Calculated properties

formula & symmetry & theory & atomic volume [Å³/atom] & experiment \\
\hline
cesium tungsten bromide Cs2WBr6 & Fm-3m, cubic & r²SCAN+U+rVV10 & 33.8 & volume 34.34 Å³/atom (diffraction) \\
RhCu$_{5}$Au$_{2}$ & No. 139 & r2SCAN meta-GGA & 13.3 & - \\
Zr$_{2}$At$_{5}$Cl & No. 38 & r²SCAN+rVV10 & 39.6 & - \\
La2Al2GeS8 & Cmc21 & r2SCAN meta-GGA & 22.8 & - \\